Formula  Space group  Case  Method  Remark  Result  experiment
tetragonal Nb<sub>9</sub>O<sub>21</sub>(PO<sub>4</sub>)  I-4, No. 82  -  the study of doping limits (r2SCAN, against HSE06's band edges)  -  E<sub>pin</sub>(p-type) − E<sub>VBM</sub> 1.82 eV; n-type dopability limit below the conduction-band minimum (CBM) -0.49 eV  -
orthorhombic MoO<sub>3</sub>  P2<sub>1</sub>2<sub>1</sub>2<sub>1</sub>, No. 19  -  HSE06  -  calculated E<sub>gap</sub> 3.16 eV  MoO3 (orthorhombic alpha-MoO3, Pnma): band gap = 3.2 eV
Li7O2F3  I4/mmm  -  r2SCAN+rVV10  -  mean atomic volume 9.6 Å3/atom  -
monoclinic Cs<sub>20</sub>IrAs<sub>3</sub>S<sub>16</sub>F<sub>8</sub>  C2, No. 5  -  r2SCAN  -  calculated minimum direct band gap 1.02 eV; calculated band-gap energy (incl. SOC) 1.08 eV  -
rhombohedral CaScSe<sub>2</sub>  R-3m, No. 166  -  PBEsol  -  G 45 GPa; modulus of elasticity in tension 110 GPa  -
tetragonal La<sub>2</sub>Zn<sub>2</sub>SbAsO<sub>2</sub>  P4mm, No. 99  -  HSE06  -  mean atomic volume 20.3 Å3/atom  -
monoclinic CsAsS<sub>3</sub>  C2/m, No. 12  -  r2SCAN+rVV10, quasi-harmonic to first order  -  direction-averaged linear expansion coefficient α<sub>L</sub>(300 K) computed with the r2SCAN functional 35.8 ppm/K; average Grüneisen parameter at 300 K (r2SCAN) 1.25; isochoric temperature derivative of pressure at 300 K from r2SCAN 1.53 MPa/K  -
(20-1) monoclinic NaGdAu<sub>14</sub>Se<sub>16</sub> surface  C2/m, No. 12  -  r2SCAN+rVV10  may be polar  γ<sub>surf</sub> 0.62 J/m2  -
(100) monoclinic Li<sub>4</sub>CoNi<sub>2</sub>CuSn<sub>4</sub> surface  P2<sub>1</sub>/m, No. 11  -  r2SCAN  -  γ<sub>surf</sub> 0.91 J/m2  -
monoclinic PbPoO<sub>3</sub>  P2<sub>1</sub>/c, No. 14  -  HSE06  -  calculated E<sub>gap</sub> 2.88 eV  -
Ta6CN2  P-31m  (2-1-12) surface  r2SCAN  -  γ<sub>surf</sub> 3.13 J/m2  -
Bi3InO6  R-3  -  r2SCAN+rVV10  -  net magnetic moment μ 0.00 Bohr magnetons per atom  -
monoclinic NiCr<sub>2</sub>Si<sub>2</sub>O<sub>8</sub>  P2<sub>1</sub>/c, No. 14  element: Li  r2SCAN+U  -  average binding energy E<sub>b</sub> of Li inserted into the lattice voids 1.92 eV; average Li insertion potential vs. Li metal 1.92 V; ΔV/V<sub>0</sub> on Li insertion 5.8 %; lithium atoms accommodated per host formula unit 1; ΔE vs. competing phases (Li-filled host) 102 meV atom⁻¹  -
hexagonal La<sub>7</sub>Pd<sub>3</sub>  P6<sub>3</sub>mc, No. 186  -  r2SCAN  -  net magnetic moment μ 0.00 Bohr magnetons per atom  -
monoclinic Ni<sub>5</sub>O<sub>6</sub>  Cm, No. 8  -  r2SCAN+U+rVV10  -  maximum on-site magnetic moment 1.66 Bohr magnetons; volume magnetization μ<sub>0M</sub> 0.00 T; energetic preference for ferromagnetism over the lowest-lying alternative ordering -99 meV per magnetic atom  -
rhombohedral TlLuO<sub>2</sub>  R-3m, No. 166  -  HSE06  -  calculated minimum direct band gap 2.18 eV; calculated band-gap energy (incl. SOC) 1.81 eV  -
rhombohedral Bi<sub>2</sub>Te<sub>3</sub>  R-3m, No. 166  -  r2SCAN+D4  -  net magnetic moment μ 0.00 Bohr magnetons per atom  -
NiHfF7  P212121  -  r2SCAN+rVV10  -  incompressibility 78 GPa  -
orthorhombic BiHfTaO<sub>6</sub>  Pna2<sub>1</sub>, No. 33  -  r2SCAN  -  net magnetic moment μ 0.00 Bohr magnetons per atom  -
(C16H17ONSe)(C16H17O2N)  P1  (011) surface  r2SCAN+D4  -  γ<sub>surf</sub> 0.10 J/m2  -
monoclinic ordered In<sub>0.5</sub>Al<sub>0.5</sub>S  C2/c, No. 15  carriers: holes  HSE06 with spin-orbit coupling where it matters, at 300 K  -  valence-band DOS effective mass m<sub>d</sub>* from HSE06 1.76 m₀  -
cubic TaPt<sub>3</sub>  Pm-3m, No. 221  -  PBEsol  -  ΔE<sub>f</sub> -0.56 eV atom⁻¹  -
BiO2  C2/c  -  HSE06  -  calculated minimum direct band gap 2.35 eV; calculated band-gap energy (incl. SOC) 2.22 eV; theoretical density 8.95 g/cm^3; energy above the convex hull of competing phases 28 meV atom⁻¹  optical gap = 2.0 eV (at an unstated temperature)
orthorhombic Ca<sub>15</sub>PoS<sub>14</sub>  Immm, No. 71  -  r2SCAN  -  theoretical density 2.93 g/cm^3; energy above the convex hull of competing phases 26 meV atom⁻¹; cohesive energy of the solid 4.87 eV atom⁻¹  -